DFT results

## silver metagermanate (P2_12_12_1, no. 19), V(O)
the study of a defect (r²SCAN, against HSE06's band edges) results
defect's formation energy in mid-gap, under the growth that favours it: 1.65 eV

## Ba4Ag3In (Pm, no. 6)
RPBE results
remark: relaxed again to a volume 8% larger than its try's
adsorption energy of N by RPBE: -0.11 eV

## La(HCO2)3 (R3m)
hybrid DFT (HSE06) results
calculated least direct gap: 6.17 eV

## Ni4InSb(11-20) surface (P-6m2, no. 187), slab: large
RPBE results
adsorption energy of COOH by RPBE: -0.46 eV

## CaZnBi2(100) surface (P4/nmm, no. 129)
DFT (r2SCAN) results
surface energy: 0.40 J/m²

## NaCdSbS3 (C2/c, no. 15)
hybrid DFT (HSE06) results
calculated least direct gap: 2.34 eV
calculated band gap with spin-orbit coupling: 2.19 eV

## Ce4Ge2Bi (I-42d)
r²SCAN+rVV10 results
bulk modulus: 50 GPa

## Mn2CrSbO6 (R3, no. 146)
r²SCAN+U+rVV10 results
volume: 11.2 Å³ per atom
lab value: Mn2CrSbO6 (P21/c): volume 10.63 Å³/atom (300 K, diffraction)

## 2H-copper scandium oxide
r²SCANh results
calculated least direct gap: 3.39 eV
density: 4.60 g/cm³
energy above competing phases: 0 meV/atom
lab value: CuScO2 (3-layer polytype, R-3m): optical gap 3.88 eV (powder, UV-vis absorption spectra)

## BeAl2SiN4 (I-42m)
GW (G0W0@r²SCAN) results
calculated band gap: 5.51 eV

## TiFePt2 (I4/mmm, no. 139)
DFT (r2SCAN) results
energy of the cheapest swap of two unlike atoms: 0.86 eV

## Sc7Rh2Te2 (Imm2, no. 44)
r²SCAN+rVV10 results
formation energy: -0.90 eV per atom

## Ti2Si (I4/mcm), (112) surface
DFT (LDA) results
surface energy: 2.53 J/m²

## gallium(III) nitride
HSE06 (on a learned potential's structures, which DFT didn't relax again where its forces were small, with any size correction from that potential's own relaxations, and in HSE06's lattice) results
migration barrier for interstitial Cu along the easiest path, by HSE06: 0.757 eV

## SrSb2 (C2/m, no. 12)
DFT (r2SCAN) results
shear modulus: 12 GPa
Young's modulus: 33 GPa

## Sc3InS6 (R3, no. 146)
hybrid DFT (HSE06) results
calculated least direct gap: 2.83 eV
calculated band gap with spin-orbit coupling: 2.38 eV

## Zn8In7BP8S8 (R3m, no. 160), treated as non-magnetic
B3LYP results
density: 4.18 g/cm³

## AgCuAl2O4 (P-6m2, no. 187)
DFT (r2SCAN) results
density-of-states mass of the electrons: 0.98 mₑ
density-of-states mass of the holes: 12.67 mₑ
electrons' least distance to the next band, among the states near their edge: 1.83 eV
electron mass in the lightest direction: 0.47 mₑ
electron mass in the heaviest direction: 1.53 mₑ
distance from the electrons' edge to the other spin's: 0.00 eV

## CrB31N32 (Imm2, no. 44)
r²SCAN+rVV10 results
volume: 9.0 Å³ per atom

## MgMnTe2 (P-4m2, no. 115)
r²SCAN+rVV10 results
formation energy: -0.78 eV per atom

## CaPtGe2(101) surface (Immm, no. 71)
DFT (r2SCAN) results
surface energy: 0.98 J/m²

## calcium indium sulfide (Imma, no. 74)
DFT (r2SCAN) results
formation energy: -1.21 eV per atom

## FeCo3Al2(110) surface (P4/mmm, no. 123)
RPBE results
surface energy: 1.98 J/m²

## ordered In1.5Ga0.5O3 (Ia-3, no. 206)
hybrid DFT (HSE06) results
volume: 12.2 Å³ per atom